Computed values

As measured, NbO2 (I41/a) has a formation enthalpy of -796.2 kJ/mol (298 K).
Task: estimate the r2SCAN meta-GGA result for NbO2 in Pbca, orthorhombic.
Answer: formation energy from the elements -2.8 eV/atom

Q: What does r2SCAN-L give for RuCoPtPd in Pmmm?
A: The DOS near E_F (about ±0.2 eV) is 1.192 states/eV per atom, the ⟨v_F⟩ is 3.221 10⁵ m/s, the spin polarization ratio near the Fermi energy is -18.93 % and the largest local spin magnetic moment μ_spin is 1.956 μ_B.

Task: estimate the GGA-PBEsol result for TaPd6Ni2 in C2/m, monoclinic.
Answer: V/N 14 A^3/atom

Task: estimate the r2SCAN meta-GGA result for Co2Ni in Pnma, orthorhombic.
Answer: DOS near E_F (about ±0.4 eV) 0.887 states/eV per atom, spin polarization ratio near the Fermi energy -70.33 % and largest local spin magnetic moment μ_spin 1.933 μ_B

Task: estimate the GGA-PBEsol result for Al5P2AsSb2 in I-4m2.
Answer: Hill-averaged shear modulus G_H 35.74 GPa, Young's modulus E in the Hill approximation 91.34 GPa, C11 125.0 GPa, C12 30.24 GPa and C13 52.12 GPa

Task: estimate the HSE06 hybrid DFT result for Au4CuZnGa2 in P4/mmm, tetragonal (on the lattice of Rh4CuZnGa2).
Answer: calculated bandgap 0.0 eV

Task: estimate the r2SCAN meta-GGA result for CrAu4Mg3 in I4/mmm, tetragonal (remark: not the ground state).
Answer: V/N 17 A^3/atom

Task: estimate the r2SCAN meta-GGA result for Nb10Pb7 in P-31m, trigonal.
Answer: DOS near E_F (about ±0.4 eV) 0.596 states/eV per atom

Task: estimate the HSE06 hybrid DFT result for Ba3Sr2ZnO6 in C2.
Answer: mean bond length between the Zn site and its 6 nearest neighbours 2.533 Å

Q: What does SevenNet-l3i5 (machine-learned potential) give for Mn4GaIn in Cmmm (remark: doubtful: it relaxed to a cell whose proportions differ from the given one's by over 8%)?
A: The lowest zone-center optical phonon frequency (negative if imaginary) is 82.46 cm⁻¹.

Task: estimate the SevenNet-l3i5 (machine-learned potential) result for MnFePd2 in I4/mmm, tetragonal (on the lattice of TiFePd2).
Answer: C44 52.36 GPa, ν (Hill average) 0.352, longitudinal sound speed in the polycrystalline material 4.244 km s⁻¹, polycrystalline transverse sound velocity 2.030 km s⁻¹ and elastic-constant Debye temperature T_D 279.7 K

Q: What does r2SCAN meta-GGA give for CuHg2GaS4 in Fmm2, orthorhombic?
A: The crystallographic density D_x is 6.222 g/cc and the ⟨d_NN⟩ is 2.372 Å.

Task: estimate the GGA-PBEsol result for LaCuGe in P-6m2, hexagonal.
Answer: crystallographic density D_x 7.158 g/cc, ⟨d_NN⟩ 2.684 Å, lattice parameter a 4.203 Å, c-axis lattice parameter 4.171 Å and mean bond length between the La site and its 12 nearest neighbours 3.200 Å

Task: estimate the r2SCAN meta-GGA result for Ru9Al in P-6m2, hexagonal (-0.5% biaxial strain in the (11-20) plane).
Answer: lattice strain perpendicular to the (11-20) planes 0.352 %

Q: What does GGA-PBEsol give for GaAl6P7 in R3m, rhombohedral?
A: The hole eff. mass (directional harmonic avg.) is 0.348 mₑ.

Task: estimate the GGA-PBEsol result for SrGeSb2O8 in C2/m, monoclinic (remark: doubtful).
Answer: hole eff. mass (directional harmonic avg.) 2.354 mₑ

Task: estimate the r2SCAN meta-GGA result for YSi2 in P6/mmm (+2% uniaxial strain along [0001]).
Answer: average strain perpendicular to the loading direction -0.393 %

As measured, CoO (Fm-3m) has a volume of 9.65 Å³/atom (diffraction).
Task: estimate the r2SCAN meta-GGA result for CoO in F-43m, cubic (spins parallel) (remark: doubtful).
Answer: V/N 12 A^3/atom

Experiment gives Fe3O4 (Fd-3m) a volume of 10.57 Å³/atom (diffraction).
Task: estimate the GGA-PBEsol result for magnetite (Fe3O4).
Answer: V/N 10 A^3/atom

Task: estimate the r2SCAN meta-GGA result for InGa6Sb5As2 in R3m.
Answer: crystallographic density D_x 5.478 g/cc, ⟨d_NN⟩ 2.583 Å, lattice parameter a 4.294 Å, c-axis lattice parameter 73.58 Å and mean bond length between the Sb site and its 4 nearest neighbours 2.652 Å

Q: What does PET-MAD-S 1.6 (machine-learned potential) give for Sc5InN6 in P4/mmm?
A: The V/N is 11 A^3/atom.

Q: What does r2SCAN meta-GGA give for Cu2HgSnTe4 in Aem2, orthorhombic?
A: The V/N is 30 A^3/atom.

Q: What does r2SCAN meta-GGA give for NiIrGe2 in P2_1/m, monoclinic?
A: The crystallographic density D_x is 11.60 g/cc, the ⟨d_NN⟩ is 2.424 Å, the lattice parameter a is 4.925 Å, the b is 3.437 Å, the c-axis lattice parameter is 6.703 Å and the β angle of the conventional unit cell is 91.68 °.

Q: What does optB86b-vdW give for Cr6C5 in C2/m, monoclinic (remark: doubtful: it includes the strain energy of another functional's geometry)?
A: The formation energy from the elements is -0.1 eV/atom.

Task: estimate the HSE06 hybrid DFT result for Ir2SbAsS2 in P2_1, monoclinic (+4.5% shear strain between [100] and [010]) (remark: doubtful).
Answer: hole eff. mass (directional harmonic avg.) 0.408 mₑ

Q: What does GGA-PBEsol give for NaLiMnS2 in Cm, monoclinic?
A: The elastic-constant Debye temperature T_D is 365.0 K.

Task: estimate the PET-OMAD-S (machine-learned potential) result for La2PtAs2 in P6_3/mmc, hexagonal (+1.5% biaxial strain in the (0001) plane).
Answer: V/N 25 A^3/atom

Task: estimate the BEEF-vdW result for LiHgPS4 in I-4, tetragonal.
Answer: formation energy from the elements -0.5 eV/atom

Task: estimate the WC result for Lu5Se4O in I4/mmm (remark: doubtful: it includes the strain energy of another functional's geometry).
Answer: formation energy from the elements -1.8 eV/atom

Task: estimate the GW (G0W0@r2SCAN) result for YSiO in R-3m, rhombohedral.
Answer: calculated lowest direct band-gap energy E_dir 1.565 eV and median photon energy of the optical transitions 4.542 eV

Task: estimate the rVV10 result for C3H20N4S10 in Fmm2, orthorhombic.
Answer: conduction-band effective mass 1.00 mₑ

Q: What does r2SCAN meta-GGA give for Hf3Zr2VN6 in P3m1, trigonal?
A: The crystallographic density D_x is 10.46 g/cc, the ⟨d_NN⟩ is 2.233 Å, the lattice parameter a is 3.105 Å, the c-axis lattice parameter is 16.22 Å and the mean bond length between the V site and its 6 nearest neighbours is 2.175 Å.